DFT results

[HSE] Ge₅Sb₃ (#221): bulk modulus B = 69 GPa
[GGA-PBEsol] Ag₃Ga₂AlSe₆ (#82): bulk modulus B = 61 GPa
[MACE-MPA-0 (machine-learned potential)] Sr₂Pd₃ (#64): bulk modulus B = 55 GPa
[r2SCAN+D3(BJ)] germanium(II) telluride (GeTe) (#4): bulk modulus B = 25 GPa; vs measured: GeTe (R3m): bulk modulus = 36.7 GPa (resonant ultrasound spectroscopy at room temperature)